First-principles data

CsFH2Sr [#123], +3% (001) biaxial strain by HSE -> calculated bandgap energy 3.84 eV
Bi2CeLi3 [#164], biaxially strained by +1.5% in the (10-10) plane, cell otherwise fixed by HISS -> calculated bandgap energy 0.47 eV
AlAuHf [#194] by HSE -> cell volume per atom 17.9 Å3/atom
MgNY3 [#221] by WC -> bulk modulus B 78 GPa
AsRuTe [#14] by PET-MAD-S 1.6 (machine-learned potential) (remark: without LO-TO splitting) -> highest-frequency Γ mode without LO–TO splitting 259 cm⁻¹
CdK2O4Sn [#82] by G0W0+BSE -> n(589 nm) with excitonic effects 1.922
orthorhombic CsPbBr3 [Pnma], -1.2% uniaxial strain along [100] by GGA-PBEsol (remark: without LO-TO splitting) -> highest-frequency Γ mode without LO–TO splitting 146 cm⁻¹
CuMoZr2 [#123] by LDA -> cell volume per atom 16.9 Å3/atom
AsAuBP [#25] by PET-OMat-S (machine-learned potential) (remark: without LO-TO splitting) -> highest-frequency Γ mode without LO–TO splitting 700 cm⁻¹
AgCu2I4 [#111], -1.2% (001) biaxial strain by GGA-PBEsol -> cell volume per atom 30.6 Å3/atom
B2 iron monosilicide, +2% (111) biaxial strain by HSE -> calculated bandgap energy 0.00 eV; vs experiment: unstrained FeSi (B20 cubic chiral, P213): band gap = 0.06 eV (single crystal, electrical resistivity)
BaGeInZn2 [#44] by r²SCAN -> formation energy -0.40 eV atom⁻¹
Be2Mg2SeTe3 [#115] by GGA-PBEsol -> calculated bandgap energy 1.85 eV
Cs4Cd2SnSi [Amm2] by PET-OMat-S (machine-learned potential) (remark: without LO-TO splitting) -> highest-frequency Γ mode without LO–TO splitting 265 cm⁻¹
MoO3Y [#62] by r²SCAN (remark: not the ground state) -> calculated bandgap energy 0.62 eV
AuC4N3 [#46] by LDA -> calculated lowest direct bandgap 3.210 eV
AsSbSr [#63] by GGA-PBEsol -> density 5.643 g/cm3, ⟨dNN⟩ 2.940 Å, lattice parameter a 4.342 Å, cell parameter along the b axis 18.01 Å, lattice constant c 4.280 Å, mean bond length between the Sb site and its 8 nearest neighbours 3.258 Å
fcc palladium, +1.5% (111) biaxial strain by optB86b-vdW -> basal-plane ρλ 4.635 10⁻¹⁶ Ω m², bulk resistivity × MFP, c direction 3.607 10⁻¹⁶ Ω m², energy relative to the unstrained structure 5.435 meV/atom, mean in-plane normal stress in the tension-positive convention 3.838 GPa
AuPt5 [#123], biaxially strained by +2.4% in the (001) plane, cell otherwise fixed by BEEF-vdW (remark: without LO-TO splitting) -> highest-frequency Γ mode without LO–TO splitting 153 cm⁻¹
Ir3MgNb2 [#123] by mBEEF -> cell volume per atom 15.2 Å3/atom
aluminium sulfide (Al2S3) [#148] by r2SCAN-L -> cell volume per atom 17.5 Å3/atom
GeS3Se7Zr4 [#156] by HSE06+D3(BJ) -> calculated lowest direct bandgap 1.198 eV
InNi6Sb [#187] by r²SCAN -> formation energy -0.09 eV atom⁻¹
Li2SiTe4Zn [#121] by BLYP+D3(BJ)-ATM -> electron effective mass 0.22 mₑ
ordered CdSe0.6Te0.4 [#160], -1.5% uniaxial deformation along [0001] by HSE (remark: without LO-TO splitting) -> highest-frequency Γ mode without LO–TO splitting 196 cm⁻¹
ordered Ga0.5Al0.5Bi [#160] by vdW-DF3-opt1 -> cell volume per atom 32.1 Å3/atom
In2GaAlAs4 [R3m] by r²SCAN -> formation energy -0.44 eV atom⁻¹
F6LiRb2Y [#225] by N12 -> calculated lowest direct bandgap 7.631 eV
BeMg2S3 [#9] by r²SCAN -> lowest zone-center optical phonon frequency (negative if imaginary) 101.5 cm⁻¹
Nb2W5 [#166], biaxially strained by +1% in the (0001) plane, cell otherwise fixed by HSE (remark: doubtful: differences from other cells or methods may come from unequal k-meshes, smearings or other settings; without LO-TO splitting) -> highest-frequency Γ mode without LO–TO splitting 243 cm⁻¹
Ca2MoO5 [#5], 6 GPa by HSE -> longest Ca bond length in the first coordination shell 2.560 Å, ΔV/V0 -6.650 %
pyrite-type GeN2 [Pa-3], at 10 GPa by r²SCAN (remark: without LO-TO splitting) -> highest-frequency Γ mode without LO–TO splitting 1019 cm⁻¹